Simulation summary

r2SCAN meta-GGA gives HfSiS₄ (I4₁/amd) an average volume per atom of 20.9 Å³/atom.
PET-OMAD-S (machine-learned potential) predicts that zinc-blende magnesium selenide (external pressure of 1.5 GPa) has an average volume per atom of 25.3 Å³/atom.
GGA-PBEsol predicts that BaCuBi intermetallic (P6̄m2) has an average volume per atom of 29.7 Å³/atom. In the lab, BaCuBi (P63/mmc) shows a volume of 30.43 Å³/atom (diffraction).
HSE06 hybrid DFT predicts that Zn₇Se₄S₂Te (Cm) has an average volume per atom of 23.0 Å³/atom.
r2SCAN meta-GGA gives ordered Ge₀.₂₅Si₀.₇₅ (P4̄m2) (biaxial ε∥ = -0.75%, (001) plane) an average volume per atom of 20.5 Å³/atom.
r²SCAN+D3(BJ) gives ordered WSe₁.₅Te₀.₅ (P6̄m2) an average volume per atom of 21.7 Å³/atom.
HSE06 hybrid DFT predicts that BeOsPb (I4mm) has an average volume per atom of 15.7 Å³/atom.
GGA-PBEsol predicts that the thallium vanadium fluoride Tl₂VF₆ (Fm3̄m) has an average volume per atom of 17.0 Å³/atom.
BEEF-vdW gives the lead cadmium telluride Pb₃CdTe₄ (Cmmm) an average volume per atom of 34.8 Å³/atom.
GGA-PBEsol gives LaPt2Al2 (I4/mmm) an average volume per atom of 19.3 Å³/atom.
GGA-PBEsol predicts that the vanadium magnesium selenide VMg₃Se₄ (P4̄3m) has an average volume per atom of 27.8 Å³/atom.
DFT-LDA predicts that YMn₂Pb₂ intermetallic (I4/mmm) (remark: not the ground state) has an average volume per atom of 20.2 Å³/atom.